{"formula": "YSc2In3N6", "sg": "P4/mmm", "case": "neutral N vacancy (next to 6 In), 48-atom cell, from the pure elements", "xc": "r²SCAN+rVV10", "remark": "doubtful", "defect formation energy [eV]": 2.0}
{"formula": "Pt2AuGa2(100) surface", "sg": "P4/mbm, tetragonal", "case": "7.4 Å film", "xc": "r²SCAN", "density of states within about 0.2 eV of the Fermi level [states/eV per atom]": 0.323}
{"formula": "CaZnAsH", "sg": "R-3m, rhombohedral", "case": "neutral Ca self-interstitial, 56-atom cell, from the pure elements", "xc": "r²SCAN", "defect formation energy [eV]": 2.5}
{"formula": "MnFe2Pt8(001) surface", "sg": "C2/m, monoclinic", "case": "11.8 Å film", "xc": "GGA-PBEsol", "work function [eV]": 4.9}
{"formula": "SnPbSi4CGe5", "sg": "R3", "xc": "GGA-PBEsol", "energy of formation [eV per atom]": 0.3}
{"formula": "CeSnS4", "sg": "P4/mmm, tetragonal", "xc": "MS1", "remark": "doubtful: the cell and its end members may not have kept one structure", "energy of mixing from CeS2 and SnS2 in the Fm-3m structure [meV/atom]": 12.93}
{"formula": "FeNb2S6", "sg": "C2/m", "case": "sheet, 2 layers", "xc": "SOGGA", "work function [eV]": 5.6}
{"formula": "ordered W0.5Mo0.5Al(110) surface", "sg": "P4mm, tetragonal", "case": "6.8 Å film", "xc": "HSE03+SOC", "computed band gap [eV]": 0.0}
{"formula": "Pd3AgZn", "sg": "C2/m, monoclinic", "xc": "GGA-PBEsol", "density of states within about 0.4 eV of the Fermi level [states/eV per atom]": 0.491}
{"formula": "Po", "sg": "Pm-3m", "case": "(111) surface, 11.4 Å film", "xc": "HSE", "remark": "doubtful", "density of states within about 0.2 eV of the Fermi level [states/eV per atom]": 0.661}
{"formula": "SrNiSi(110) surface", "sg": "P213, cubic", "case": "8.8 Å film", "xc": "HSE", "remark": "doubtful: it includes the strain energy of another functional's geometry", "surface energy [J/m²]": 1.0}
{"formula": "Ca2Ge3O8(110) surface", "sg": "C2/m, monoclinic", "case": "10.3 Å film", "xc": "r²SCAN", "computed band gap [eV]": 3.7}
{"formula": "AgGaTe2", "sg": "R3m", "case": "(11-20) surface, 11.1 Å film", "xc": "PBEsol+D3", "remark": "doubtful: it includes the strain energy of another functional's geometry", "surface energy [J/m²]": 0.4}
{"formula": "fcc silver", "xc": "GGA-PBEsol", "volume [Å³ per atom]": 17, "measured": "volume = 17.05 Å³/atom (293 K, diffraction)"}
{"formula": "CaLaInGa(110) surface", "sg": "F-43m, cubic", "case": "8.0 Å film", "xc": "vdW-DF", "remark": "doubtful: it includes the strain energy of another functional's geometry", "surface energy [J/m²]": 0.7}
{"formula": "MoNi2Cu", "sg": "P4/mmm", "case": "(110) surface, 5.5 Å film", "xc": "r²SCAN", "surface energy [J/m²]": 2.5}
{"formula": "ordered TiGe0.5Si1.5(110) surface", "sg": "Pmm2, orthorhombic", "case": "4.5 Å film", "xc": "r²SCAN", "surface energy [J/m²]": 1.2}
{"formula": "Ag2In2Sn(100) surface", "sg": "P4/mbm, tetragonal", "case": "12.3 Å film", "xc": "r²SCAN", "work function [eV]": 4.2}
{"formula": "YPt3As", "sg": "I4mm, tetragonal", "case": "substitutional Au impurity at the Pt site (8-fold site), 1 in 15", "xc": "GGA-PBEsol", "substitution energy [eV]": 0.9}
{"formula": "monoclinic indium vanadate", "sg": "C2/m, monoclinic", "case": "substitutional Pb impurity at the In site (site 1 of 2), 1 in 4", "xc": "r²SCAN", "net spin moment of the cell [μB]": 1, "largest spin moment on one atom [μB]": 0.193}
{"formula": "GaAlNSb", "sg": "Cc, monoclinic", "case": "substitutional As impurity at the N site, 1 in 8", "xc": "MACE-MPA-0+D3(BJ) (machine-learned potential)", "substitution energy [eV]": 0.7}
{"formula": "FePt2Au(11-20) surface", "sg": "R-3m, rhombohedral", "case": "4.1 Å film", "xc": "HSE12s", "computed band gap [eV]": 0.0}
{"formula": "BeCd4S5", "sg": "I-4", "case": "Se substituting for S (next to 4 Cd), 1 in 15", "xc": "HSE", "computed widest gap near the Fermi level [eV]": 2.545, "computed gap between filled and empty levels [eV]": 2.545}
{"formula": "CuIn5Se8", "sg": "C2", "case": "neutral Se vacancy (site 3 of 4), 28-atom cell, from the pure elements", "xc": "r²SCAN", "remark": "doubtful: it includes the strain energy of another functional's geometry", "defect formation energy [eV]": 1.6}
{"formula": "HfZr2TiN4(010) surface", "sg": "C2/m, monoclinic", "case": "6.3 Å film", "xc": "GGA-PBEsol", "work function [eV]": 3.2}
{"formula": "Ca2Ru3O8", "sg": "C2/m", "case": "neutral Ca vacancy, 26-atom cell, from the pure elements", "xc": "PET-OMat-S (machine-learned potential)", "defect formation energy [eV]": 5.8}
{"formula": "Cs2MoOBr5(100) surface", "sg": "I4mm, tetragonal", "case": "15.0 Å film", "xc": "DFT-LDA", "ionization potential [eV]": 5.4}
{"formula": "Ti3GeO8", "sg": "Cmmm, orthorhombic", "xc": "HSE", "computed widest gap near the Fermi level [eV]": 3.138, "computed gap between filled and empty levels [eV]": 3.138}
{"formula": "cubic CaZrF6", "sg": "Fm-3m", "case": "(001) surface, 12.8 Å film", "xc": "r²SCAN+D3(BJ)+SOC", "electron affinity [eV]": 2.6}
{"formula": "In3Ga5P2Sb6", "sg": "Pmm2, orthorhombic", "case": "substitutional Se impurity at the P site (next to 2 Ga and 2 In), 1 in 4", "xc": "GAM", "remark": "doubtful: it includes the strain energy of another functional's geometry", "substitution energy [eV]": -0.4}
{"formula": "BeZnS2", "sg": "Pmc21", "xc": "HSE", "energy of formation [eV per atom]": -1.1}
{"formula": "n = 2 Ruddlesden–Popper Sr3Ti2O7", "case": "substitutional Sb impurity at the Ti site, 1 in 8", "xc": "r²SCAN", "lattice constant a [Å]": 3.922, "lattice constant c [Å]": 20.36, "mean distance from the doped site to its 6 nearest neighbours [Å]": 1.961, "change in volume per atom [%]": 1.119}